According to PBEsol, CaCuBi [#62] has a Debye temperature from elastic wave velocities of 235.5 K.
According to HSE06, Co [Fm-3m] (-3% uniaxial strain along [001]) has a DOS within ~0.2 eV of EF of 0.432 states/eV per atom, a spin polarisation of the electronic states near the Fermi level of -54.18 % and a highest spin magnetic moment among all atomic sites of 1.983 Bohr magnetons. In experiments on Co (cubic close-packed (fcc), nanocrystalline, Fm-3m), the ordered moment is 1.8 μB (film, 21.6 nm, for Co, 300 K, SQUID magnetometry).